weberite-type Nd3NbO7 (Cmcm): theory against experiment

Volume: calculated: r2SCAN 14.32 Å³/atom; HSE06 14.27 Å³/atom | lab: 14.20 Å³/atom (diffraction)